DFT results

We ran DFT-PBEsol on a 4H-ZnSe(10-10) slab (d_slab = 3.4 Å) and found that its ionization potential (IP) is 5.77 eV. As measured, ZnSe (F-43m) has an ionisation energy of 6.82 eV (vacuum-cleaved surface).
When CaLaAlO4 (space group I4mm) is calculated with PBEsol+D3(BJ) (remark: doubtful: it includes the strain energy of another functional's geometry), the formation energy per atom is -3.41 eV per atom.
When YLuO3 (space group P3m1) is calculated with DFT-PBE, the hole conductivity effective mass (directional harmonic mean) is 0.893 m₀.
When the (100) surface of β-Ga2O3 (space group C2/m) (6.0 Å film) is calculated with PBEsol+D3(BJ), the calculated bandgap is 2.17 eV. Measurements on bulk Ga2O3 (β, C2/m) find an optical gap of 4.7 eV (single crystal, (100) face, UV transmission).
We ran DFT-PBE on YScAlN3 (space group P3m1) and found that its mean atomic volume is 11.6 Å3/atom.
When a neutral Mg vacancy (site 2 of 3) in Mg3Al2O6 (space group R3m) (44-atom cell) is calculated with DFT (r2SCAN), the average outward relaxation of the first-neighbor shell around the defect is 0.211 Å and the displacement d_max of the most displaced host atom is 0.247 Å.
We ran HSE06@PBE on CdHgZnTe3 (space group P3m1) (ε_biaxial = -2.4%, strain plane (0001) in the ordered-cell basis) and found that its calculated maximum bandgap in the neighbourhood of the Fermi energy is 0.898 eV and its calculated energy of the lowest unoccupied state relative to the highest occupied state is 0.898 eV.
When substitutional chlorine on the carbon site (ClC) in rock-salt HfC (substitution level 1/16) is calculated with DFT-PBEsol (remark: doubtful: it includes the strain energy of another functional's geometry), the ΔE_sub is 0.50 eV.
When a rock-salt LiCl(110) slab (space group Fm-3m) (d_slab = 14.3 Å) is calculated with HSE06@PBE, the calculated bandgap is 6.40 eV. In experiments on bulk LiCl (rock salt, Fm-3m), the band gap is 9.4 eV (mostly low-temperature values).
When ordered ZnS0.75Se0.25 (space group Pmm2) is calculated with DFT (LDA), the average electron effective mass is 0.14 m₀.
We ran DFT-PBEsol on HfMoSi (space group Pnma) and found that its mean atomic volume is 16.2 Å3/atom.
When Si (space group C2/m) is calculated with DFT-PBE, the minimum interatomic distance excluding H atoms is 2.327 Å.
When VMoW2O10 (space group Cm) is calculated with optB88-vdW, the magnetic moment is 0.12 μB per atom.
When a neutral zirconium vacancy (VZr) (site 2 of 2) in Zr3Ta2C5 (space group C2/m) (30-atom supercell, referenced to the pure elements) is calculated with r²SCAN+SOC (remark: doubtful: it includes the strain energy of another functional's geometry), the defect formation energy is 6.39 eV.
We ran PBE+D3(BJ) on In substituting for Pt (next to 2 S and 4 Se) in Pt2SSe3 (space group Pm) (25% In) and found that its density of states within about 0.4 eV of the Fermi energy is 0.261 states/eV per atom.
We ran DFT-PBEsol on substitutional lead on the bismuth site (PbBi) (site 2 of 2) in a sheet of Bi2InSbTe6 (substitution level 1/4) and found that its a-axis lattice constant is 4.270 Å, its unit cell dimension b is 7.423 Å, its thickness between the outermost atoms is 7.421 Å, its average bond length at the dopant site (6 nearest neighbors) is 3.166 Å and its per-atom area change ΔA/A0 is -0.553 %.
When NaYS2 (space group R-3m) is calculated with DFT (r2SCAN), the hole conductivity effective mass (directional harmonic mean) is 0.598 m₀.
We ran DFT-PBE on substitutional nitrogen on the oxygen site (NO) in ordered Mg0.5Zn0.5O (space group P-4m2) (substitution level 1/16) and found that its calculated maximum bandgap in the neighbourhood of the Fermi energy is 1.124 eV and its calculated energy of the lowest unoccupied state relative to the highest occupied state is 0.252 eV. As measured, Mg0.5Zn0.5O (alloy, P63mc) has a band gap of 4.5 eV (film).
We ran DFT-PBEsol on Ti2Ni2PtSi (space group P21/m) (remark: doubtful: it includes the strain energy of another functional's geometry) and found that its formation energy per atom is -0.69 eV per atom.
We ran LAK on substitutional tin on the germanium site (SnGe) (site 2 of 2) in Ge2PbC3 (space group P3m1) (substitution level 1/8) and found that its density of states within about 0.4 eV of the Fermi energy is 0.116 states/eV per atom.
When a two-dimensional crystal of rhombohedral Bi2Se3 (space group R-3m) (1-layer) is calculated with PBEsol+D3(BJ), the CBM depth below vacuum is 5.05 eV.
When a neutral sulfur vacancy (VS) in a sheet of SnS2 (cell size N_atoms = 36) is calculated with DFT-PBEsol, the ionization potential (IP) is 5.88 eV.
When an ordered Sn0.25Si0.75C(11-20) slab (space group P3m1) (d_slab = 8.0 Å) is calculated with DFT-PBEsol, the ionization potential (IP) is 5.02 eV.
We ran hybrid DFT (HSE06) on the (10-10) surface of Sc2InGaO6 (space group P-3m1) (5.8 Å film) and found that its CBM depth below vacuum is 4.02 eV.